{"formula": "C4H7N3S2", "sg": "P21/c", "xc": "rVV10", "remark": "without LO-TO splitting", "highest Γ-point phonon frequency [1/cm]": 3316}
{"formula": "W3Cu2Al4", "sg": "C2/m, no. 12", "xc": "PET-OMAD-S (machine-learned potential)", "remark": "without LO-TO splitting", "highest Γ-point phonon frequency [1/cm]": 417}
{"formula": "Hf4InSn", "sg": "Cmmm, no. 65", "xc": "PET-MAD-S 1.6 (machine-learned potential)", "remark": "without LO-TO splitting", "highest Γ-point phonon frequency [1/cm]": 169}
{"formula": "Cu2In3Bi", "sg": "Fmm2, no. 42", "xc": "PBEsol", "remark": "without LO-TO splitting", "highest Γ-point phonon frequency [1/cm]": 149}
{"formula": "CaCu6As2", "sg": "P4/mmm, no. 123", "xc": "SevenNet-0 (machine-learned potential)", "remark": "without LO-TO splitting", "highest Γ-point phonon frequency [1/cm]": 226}
{"formula": "MgSc2Fe", "sg": "P4/mmm, no. 123", "case": "(001) biaxial strain, ε = +1%", "xc": "HSE06", "remark": "without LO-TO splitting", "highest Γ-point phonon frequency [1/cm]": 296}
{"formula": "TiSn4S8Se2", "sg": "C2/m", "xc": "PET-OMat-S+D3(BJ) (machine-learned potential)", "remark": "without LO-TO splitting", "highest Γ-point phonon frequency [1/cm]": 329}
{"formula": "Pb4GeSe2Te3", "sg": "I4mm, no. 107", "xc": "PET-OMat-S (machine-learned potential)", "remark": "without LO-TO splitting", "highest Γ-point phonon frequency [1/cm]": 147}
{"formula": "MnPt5Co6", "sg": "Cmmm, no. 65", "xc": "PET-OMat-S (machine-learned potential)", "remark": "without LO-TO splitting", "highest Γ-point phonon frequency [1/cm]": 262}
{"formula": "CaLiGe", "sg": "P63/mmc, no. 194", "xc": "PET-OMat-S (machine-learned potential)", "remark": "without LO-TO splitting", "highest Γ-point phonon frequency [1/cm]": 365}
{"formula": "Ca2CoPO6", "sg": "Fm-3m, no. 225", "xc": "r2SCAN", "remark": "without LO-TO splitting", "highest Γ-point phonon frequency [1/cm]": 802}
{"formula": "NbPd", "sg": "P4/nmm, no. 129", "xc": "HSE06", "remark": "without LO-TO splitting", "highest Γ-point phonon frequency [1/cm]": 239}
{"formula": "Nb2Mo5", "sg": "C2/m, no. 12", "xc": "PET-OMAD-S (machine-learned potential)", "remark": "without LO-TO splitting", "highest Γ-point phonon frequency [1/cm]": 254}
{"formula": "YPt2Si", "sg": "P63/mmc, no. 194", "xc": "PET-OMat-S (machine-learned potential)", "remark": "without LO-TO splitting", "highest Γ-point phonon frequency [1/cm]": 269}
{"formula": "Si", "sg": "C2/m, no. 12", "xc": "Tersoff (force field)", "remark": "without LO-TO splitting", "highest Γ-point phonon frequency [1/cm]": 552, "lab value": "Si (Fd-3m): highest zone-centre phonon 520 cm⁻¹ (Raman scattering)"}
{"formula": "ordered W0.5Mo0.5CrC", "sg": "Pm, no. 6", "xc": "SevenNet-l3i5 (machine-learned potential)", "remark": "without LO-TO splitting", "highest Γ-point phonon frequency [1/cm]": 653}
{"formula": "Nb2Pt2Se5Te3", "sg": "P3m1", "xc": "r2SCAN+rVV10", "remark": "without LO-TO splitting", "highest Γ-point phonon frequency [1/cm]": 277}
{"formula": "LaMnCoP2", "sg": "F222, no. 22", "xc": "MACE-MPA-0 (machine-learned potential)", "remark": "without LO-TO splitting", "highest Γ-point phonon frequency [1/cm]": 342}
{"formula": "ordered Cd0.5Zn0.5Se", "sg": "P3m1, no. 156", "xc": "PBEsol", "remark": "without LO-TO splitting", "highest Γ-point phonon frequency [1/cm]": 210}
{"formula": "PdCu4", "sg": "Immm", "xc": "PBEsol", "remark": "without LO-TO splitting", "highest Γ-point phonon frequency [1/cm]": 242}
{"formula": "Ca2CoWO6", "sg": "Fm-3m, no. 225", "xc": "PET-OMat-S (machine-learned potential)", "remark": "without LO-TO splitting", "highest Γ-point phonon frequency [1/cm]": 877, "lab value": "Ca2CoWO6 (P21/c): highest zone-centre phonon 825 cm⁻¹ (powder, Raman)"}
{"formula": "TlIrS2", "sg": "P63/mmc, no. 194", "xc": "LDA", "remark": "without LO-TO splitting", "highest Γ-point phonon frequency [1/cm]": 348}
{"formula": "Co5PdPt2", "sg": "R3m, no. 160", "xc": "EAM (force field)", "remark": "without LO-TO splitting", "highest Γ-point phonon frequency [1/cm]": 305}
{"formula": "ordered Cd0.5Zn0.5S0.75Se0.25", "sg": "P3m1, no. 156", "xc": "PBEsol", "remark": "without LO-TO splitting", "highest Γ-point phonon frequency [1/cm]": 332}
{"formula": "Heusler MnNi2Sb", "sg": "Fm-3m", "xc": "r2SCAN", "remark": "without LO-TO splitting", "highest Γ-point phonon frequency [1/cm]": 204}
{"formula": "Cs2In2Bi2S", "sg": "I4/mmm, no. 139", "xc": "PET-MAD-S 1.6 (machine-learned potential)", "remark": "without LO-TO splitting", "highest Γ-point phonon frequency [1/cm]": 213}
{"formula": "C6H16ClN", "sg": "P31c, no. 159", "case": "P = 1.5 GPa", "xc": "rVV10", "remark": "without LO-TO splitting", "highest Γ-point phonon frequency [1/cm]": 3067}
{"formula": "C10Br8N2", "sg": "P21/c, no. 14", "case": "P = 3 GPa", "xc": "r2SCAN+D3(BJ)", "remark": "without LO-TO splitting", "highest Γ-point phonon frequency [1/cm]": 2149}
{"formula": "Hf5Ir", "sg": "C2/m, no. 12", "xc": "PET-MAD-S 1.6 (machine-learned potential)", "remark": "without LO-TO splitting", "highest Γ-point phonon frequency [1/cm]": 162}
{"formula": "WNiGa", "sg": "Cmmm, no. 65", "xc": "SevenNet-l3i5 (machine-learned potential)", "remark": "doubtful: it relaxed to a cell whose proportions differ from the given one's by over 8%; without LO-TO splitting", "highest Γ-point phonon frequency [1/cm]": 240}
{"formula": "ZrS2", "case": "sheet", "xc": "CHGNet 0.3.0 (machine-learned potential)", "remark": "without LO-TO splitting", "highest Γ-point phonon frequency [1/cm]": 301}
{"formula": "Sr2LaSnO", "sg": "P4/mmm, no. 123", "xc": "SevenNet-0 (machine-learned potential)", "remark": "without LO-TO splitting", "highest Γ-point phonon frequency [1/cm]": 236}